## Nb1 O6 Sr2 Ti1 (P4/mmm, #123), (001)-plane biaxial strain: -1%
SevenNet-l3i5 (machine-learned potential) results
V/N: 12.8 Å³/atom

## Fe3 Ni2 Re3 (Amm2, #38)
DFT-PBEsol results
V/N: 12.0 Å³/atom

## Co1 Ru1 (P3m1, #156), +1.6% axial strain in the [0001] direction
DFT-PBEsol results
V/N: 12.0 Å³/atom

## Co3 Li2 Nb1 O8 (P6$_3$mc, #186)
PET-OMat-S (machine-learned potential) results
V/N: 9.6 Å³/atom

## Pd2 Se1 Te1 (P-6m2, #187), at a pressure of 2 GPa
PET-MAD-S 1.6 (machine-learned potential) results
V/N: 23.8 Å³/atom

## Sn1 Te1 (Cmcm, #63)
rev-vdW-DF2 results
V/N: 31.8 Å³/atom
observed: Sn1 Te1 (Fm-3m): volume 31.45 Å³/atom (diffraction)

## Na2PtO2 (Immm)
rev-vdW-DF2 results
V/N: 13.8 Å³/atom
observed: volume 13.71 Å³/atom (diffraction)

## θ-Al2O3 (C2/m)
PET-OMAD-S (machine-learned potential) results
V/N: 9.4 Å³/atom
observed: volume 9.37 Å³/atom (diffraction)

## Pb4SSeTe2 (C2)
DFT-PBE results
V/N: 32.5 Å³/atom

## trirutile Cr$_2$WO$_6$, AFM, alternating (100) planes
DFT-PBEsol results
V/N: 10.2 Å³/atom
observed: Cr2WO6 (P42/mnm): volume 10.35 Å³/atom (diffraction)

## Cr1 Na1 Se2 (R-3m, #166), (0001)-plane biaxial strain: +2%
DFT-r2SCAN results
V/N: 21.2 Å³/atom
observed: unstrained Cr1 Na1 Se2 (R-3m): volume 20.34 Å³/atom (4 K, diffraction)

## O6 Pb1 Sn1 Ti2 (P4/mmm, #123)
DFT-PBE results
V/N: 12.4 Å³/atom

## Hf1 O6 Sr2 Zr1 (P4/mcc, #124), (001)-plane biaxial strain: +1.5%
DFT-PBE results
V/N: 14.4 Å³/atom

## F8 Mn3 Zn1 (P-42m, #111), -1.2% axial strain in the [001] direction
DFT-PBEsol results
V/N: 11.5 Å³/atom

## Si1 Ti1 (Cmmm, #65), (010)-plane biaxial strain: -0.8%
DFT-PBE results
V/N: 14.5 Å³/atom

## Cd1 Li2 Pb2 Sn1 (R3m, #160)
DFT-PBE results
V/N: 25.5 Å³/atom

## CoPt2NiGe4 (Pm), -1.6% uniaxial strain along [100]
PET-OMat-S (machine-learned potential) results
V/N: 15.2 Å³/atom

## cubic perovskite PbSnO3 (Pm-3m), at 4 GPa
DFT-r2SCAN results
V/N: 13.3 Å³/atom
observed: PbSnO3 (Fd-3m) at ambient pressure: volume 15.39 Å³/atom (diffraction)

## Hf1 O4 Ti1 (Pc, #7), +0.75% axial strain in the [001] direction
DFT-PBEsol results
V/N: 10.6 Å³/atom

## Cu1 O1 Sc1 Te1 (Pmm2, #25), (001)-plane biaxial strain: +2%
DFT-PBE results
V/N: 19.0 Å³/atom

## Cu5 Ni4 Pt1 (P4/mmm, #123)
MACE-MPA-0 (machine-learned potential) results
V/N: 11.9 Å³/atom

## Ag3 Cl4 Li1 (P-43m, #215), (001)-plane biaxial strain: -1%
CHGNet 0.3.0 (machine-learned potential) results
V/N: 26.1 Å³/atom

## fluorite-type CoSi$_2$ (Fm-3m, #225), at a pressure of 6 GPa
DFT-r2SCAN results
V/N: 12.2 Å³/atom
observed: CoSi2 (Fm-3m) at ambient pressure: volume 12.87 Å³/atom (diffraction)

## Ge1 Si3 (R3m, #160), (0001)-plane biaxial strain: +1%
DFT-r2SCAN results
V/N: 21.1 Å³/atom